Computed values

Ge2 Np1 Pt2 in I4/mmm | HSE06 (remark: not the ground state; doubtful: it relaxed to a cell whose proportions differ from the given one's by over 8%) | net magnetization 0.87 μB per atom
Fe5Co6Ga in Immm | MACE-MPA-0 (machine-learned potential) | bulk modulus K 205 GPa
TiSn3S4Se4 in Pm, +1.5% uniaxial strain along [010] | r2SCAN+rVV10 | atomic volume 24.3 Å³ per atom
WC-type zirconium monotelluride, ε_[11$\bar{2}$0] = +2.4%, uniaxial | PBEsol | atomic volume 23.6 Å³ per atom [experimental value: unstrained ZrTe (P-6m2): volume 23.68 Å³/atom (diffraction)]
Ga3 Hf5 in P6$_3$/mcm | r²SCAN | N(E) within ~0.4 eV of E$_F$ 0.643 states/eV per atom
Ag3 Au1 Sb4 Te4 in P$\bar{1}$, P$\bar{1}$-type order, 33% pairs of dissimilar atoms | HSE06 | calculated energy band gap 0.00 eV
Ge5Si7C4 in Pm | PBEsol+D3(BJ) (remark: doubtful: it includes the strain energy of another functional's geometry) | heat of formation 0.32 eV per atom
tungsten disulfide, sheet, biaxially strained in plane by +0.5% | PET-OMat-S (machine-learned potential) (remark: without LO-TO splitting) | maximum zone-center phonon frequency (no LO-TO splitting) 423 cm-1
arsenic monoselenide in P2$_1$/c | r2SCAN+D3(BJ) | calculated min. direct gap 1.655 eV
Br6 Cs2 Ta1 in Fm$\bar{3}$m | r²SCAN | Poisson's ratio (Voigt–Reuss–Hill average) 0.268 | longitudinal wave speed c$_L$ in a polycrystal 2.068 km s⁻¹ | transverse sound velocity v$_t$ of the polycrystalline aggregate 1.165 km s⁻¹ | Debye temperature derived from elastic moduli 117.5 K
chalcopyrite copper aluminum disulfide, -1% biaxial strain parallel to (001) | r²SCAN (remark: doubtful) | conduction-band effective mass 0.30 mₑ [experimental value: unstrained CuAlS2 (I-42d): electron mass 0.12 m_e (single crystal, exciton reflectivity analysis)]
C$_{16}$H$_2$Br$_2$F$_{10}$N$_4$ in P$\bar{1}$, at 2 GPa | r2SCAN+D4 (remark: doubtful) | conduction-band effective mass 5.02 mₑ